[hybrid DFT (HSE06)] SnO (space group Pmn21): calculated bandgap energy = 2.18 eV [measured: SnO (P4/nmm): band gap = 0.7 eV (indirect, approximate)]
[PBE+U] AgInMn2O6 (space group C2/c, No. 15): magnetization M = 0.00 μB/atom
[DFT-PBE] α-cristobalite germanium dioxide, -2.4% biaxial strain in the (001) plane: strain perpendicular to the (001) plane = 1.269 %
[MACE-MPA-0 (machine-learned potential)] KLaRu2O6 (space group P4/mmm) (remark: without LO-TO splitting): highest optical phonon frequency at Γ = 666 cm^-1
[DFT-PBE] Zr3Ge3N8 (space group R3, No. 146) (remark: doubtful: it includes the strain energy of another functional's geometry): formation energy per atom = -0.61 eV atom⁻¹
[DFT-PBEsol] Sr2TiRuO6 (space group P4/mmm, No. 123) (remark: doubtful: it includes the strain energy of another functional's geometry): formation energy per atom = -2.61 eV atom⁻¹
[DFT (r2SCAN)] Sr3AlAs3 (space group Cmce, No. 64), -4.5% uniaxial strain along [100]: harmonic average of the effective mass of holes over crystal directions = 0.510 mₑ, strain energy = 15.33 meV atom⁻¹, σ_uniaxial (tensile > 0) = -3.905 GPa
[PET-OMat-S (machine-learned potential)] Li8HfO6 (space group R-3, No. 148): mean atomic volume = 9.0 Å3/atom
[DFT-PBE] HZO (space group P2_1/m, No. 11) (remark: doubtful): harmonic average of the effective mass of holes over crystal directions = 1.645 mₑ
[DFT (LDA)] NbWMoNi (space group F-43m, No. 216): mean density of states in a window of roughly ±0.2 eV centred on E_F = 1.235 states/eV per atom, Fermi velocity averaged over the Fermi surface = 2.586 10⁵ m/s
[DFT-PBE] half-Heusler TiPtGe (space group F-43m, No. 216), +2.4% uniaxial strain along [001], other dimensions held: mean nearest-neighbor separation = 2.614 Å, minimum distance from Ti to its nearest neighbors = 2.614 Å, distance from Ti to its farthest first-shell neighbor = 2.614 Å
[DFT (r2SCAN)] chromium nitride (space group P6_3/mmc, No. 194) (remark: doubtful): mean density of states in a window of roughly ±0.2 eV centred on E_F = 0.697 states/eV per atom, Fermi velocity averaged over the Fermi surface = 3.721 10⁵ m/s
[MACE-MPA-0+D3(BJ) (machine-learned potential)] SnPtSe2S2, sheet, +3% biaxial strain in its plane: strain energy = 20.27 meV atom⁻¹, mean in-plane stress (σ_xx + σ_yy)/2 (negative in compression) = 2.623 N/m
[PBE+SOC] CsLiSO (space group P3m1, No. 156): calculated bandgap energy = 0.86 eV
[MACE-MPA-0 (machine-learned potential)] TiGeSi2N4O2 (space group P1), +2.4% uniaxial strain along [010]: mean atomic volume = 13.6 Å3/atom
[MACE-MPA-0 (machine-learned potential)] Y2TaNbO8 (space group C2, No. 5), -1.5% uniaxial strain along [001] (remark: without LO-TO splitting): highest optical phonon frequency at Γ = 780 cm^-1
[rev-vdW-DF2] TlI-type tin monosulfide: mean atomic volume = 24.1 Å3/atom [measured: SnS (Pnma): volume = 24.31 Å³/atom (diffraction)]
[DFT-PBE] Na4RhO4 (space group I4/m): formation energy per atom = -1.23 eV atom⁻¹
[DFT-PBE] CuGaCr2Se6 (space group R3, No. 146), +1% uniaxial strain along [0001], other dimensions held: mean density of states in a window of roughly ±0.2 eV centred on E_F = 0.338 states/eV per atom, spin polarization near the Fermi level = 53.71 %, maximum site-projected spin moment = 2.763 Bohr magnetons
[PET-OMat-S (machine-learned potential)] K3TeF (space group Pm-3m, No. 221), +2.4% biaxial strain in the (001) plane, other dimensions held: strain energy = 4.959 meV atom⁻¹, mean in-plane stress σ_∥ (positive = tensile) = 1.023 GPa
[DFT-PBEsol] LaYAl2O6 (space group Fm-3m, No. 225): elastic modulus C44 = 156.8 GPa, Hill-averaged Poisson ratio = 0.223, longitudinal sound speed in the polycrystalline material = 8.170 km s⁻¹, polycrystalline transverse sound velocity = 4.878 km s⁻¹, Debye temperature Θ_D from the average sound velocity = 737.5 K
[DFT-PBE] WS3 (space group Pm-3m), at 4 GPa (remark: doubtful: it includes the strain energy of another functional's geometry): enthalpy difference with respect to the P6/mmm structure = -13.30 meV atom⁻¹
[DFT (LDA)] B20 cobalt monosilicide (space group P2_13, No. 198): mean atomic volume = 10.4 Å3/atom
[DFT-PBEsol] cesium silver indium chloride (space group Fm-3m, No. 225), on the lattice of Cs2AgInBr6: conduction-band effective mass = 0.27 mₑ
[GW (G0W0 from PBE)] tetragonal barium titanate (space group P4mm, No. 99): calculated minimum direct energy gap = 3.890 eV [measured: smallest direct gap = 3.13 eV (tetragonal, single crystal, 298 K, from k^2 extrapolation, optical absorption edge)]
[DFT-PBEsol] CsNaPb2I6 (space group P4/mmm): conduction-band effective mass = 0.16 mₑ
[DFT (r2SCAN)] BaAu5 (space group P6/mmm, No. 191): lowest Γ-point phonon frequency excluding acoustic modes (imaginary reported as negative) = 49.92 cm^-1
[DFT (r2SCAN)] ZnMnPO5 (space group C2/c): magnetization M = 0.50 μB/atom
[DFT-PBE] InGa2Sb3 (space group P3m1, No. 156): K_0 = 41 GPa
[DFT-PBEsol] Co2PdNiGe4 (space group Pm, No. 6), +1% uniaxial strain along [010]: lattice parameter a = 5.300 Å, unit-cell edge length b = 3.437 Å, lattice parameter c = 5.982 Å, ρ = 8.740 g/cc, mean nearest-neighbor separation = 2.347 Å, minimum distance from Ni to its nearest neighbors = 2.360 Å
[DFT (r2SCAN)] ZnTiPt2 (space group Fm-3m, No. 225): mean density of states in a window of roughly ±0.2 eV centred on E_F = 0.612 states/eV per atom, Fermi velocity averaged over the Fermi surface = 5.020 10⁵ m/s
[PET-OMAD-S (machine-learned potential)] AgCuBr2 (space group R3m, No. 160), +0.75% uniaxial strain along [0001]: mean atomic volume = 24.9 Å3/atom